DFT results

| Formula | Space group | System | Method | Result | measured |
|---|---|---|---|---|---|
| breithauptite (NiSb) | - | +1.5% strain applied along the [0001] axis | DFT-PBEsol | cell length a 3.898 angstrom; c 5.148 angstrom; mass per unit volume 8.846 g/cc; average distance from each atom to its closest neighbor 2.583 angstrom; smallest first-neighbour distance of antimony 2.593 angstrom; longest Sb bond length in the first coordination shell 2.593 angstrom | unstrained NiSb (NiAs type, P63/mmc): a = 3.94, c = 5.14 Å; unstrained NiSb (breithauptite, P63/mmc): density 8.23 g/cm³ (specific gravity) |
| hexagonal LiPt | #187 | - | DFT-PBEsol | cell length a 2.718 angstrom; c 4.216 angstrom; mass per unit volume 12.44 g/cc; average distance from each atom to its closest neighbor 2.628 angstrom | a = 2.728, c = 4.226 Å (diffraction) |
| gamma-CMo | #187 | at 15 GPa | DFT-PBEsol | cell length a 2.852 angstrom; c 2.778 angstrom; mass per unit volume 9.163 g/cc; average distance from each atom to its closest neighbor 2.154 angstrom; smallest first-neighbour distance of carbon 2.154 angstrom; longest C bond length in the first coordination shell 2.154 angstrom | CMo (γ, hexagonal, P-6m2) at ambient pressure: a = 2.9 Å, density 8.65 g/cm³ |
| AlB2-type B2Nb | - | - | DFT-PBEsol | cell length a 3.094 angstrom; c 3.290 angstrom; mass per unit volume 6.970 g/cc; average distance from each atom to its closest neighbor 2.001 angstrom; mean bond length at the Nb site for 12-fold coordination 2.429 angstrom | a = 3.102 Å, density 7000 kg/m³, or 7 g/cm³ (hexagonal) |
| antifluorite Na2O | - | at 5 GPa | DFT-PBEsol | cell length a 5.375 angstrom; mass per unit volume 2.651 g/cc; average distance from each atom to its closest neighbor 2.327 angstrom; smallest first-neighbour distance of sodium 2.327 angstrom; longest Na bond length in the first coordination shell 2.327 angstrom; change in cell volume -8.138 % | Na2O (Fm-3m) at ambient pressure: density 2.36 g/cm³; Na2O (fcc, Fm-3m) at ambient pressure: a = 5.56 Å (298 K) |
| D022 Al3Ti | - | biaxially strained by +0.75% in the (001) plane | DFT-PBEsol | cell length a 3.844 angstrom; c 8.530 angstrom; mass per unit volume 3.395 g/cc; average distance from each atom to its closest neighbor 2.718 angstrom; smallest first-neighbour distance of aluminum 2.718 angstrom; longest Al bond length in the first coordination shell 2.871 angstrom | unstrained Al3Ti (DO22, I4/mmm): a = 3.854, c = 8.584 Å (powder diffraction); unstrained Al3Ti (I4/mmm): density 3.36 g/cm³ |
| Ca2ZnN2 | I4/mmm | +1.6% biaxial strain in the (001) plane | DFT-PBEsol | cell length a 3.607 angstrom; c 12.39 angstrom; mass per unit volume 3.576 g/cc; average distance from each atom to its closest neighbor 2.034 angstrom; smallest first-neighbour distance of zinc 1.822 angstrom; longest Zn bond length in the first coordination shell 1.822 angstrom | unstrained Ca2ZnN2 (I4/mmm): a = 3.583, c = 12.658 Å |
| Ga2AlSb3 | I-4m2 | - | DFT-PBEsol | cell length a 4.344 angstrom; c 18.34 angstrom; mass per unit volume 5.102 g/cc; average distance from each atom to its closest neighbor 2.653 angstrom | - |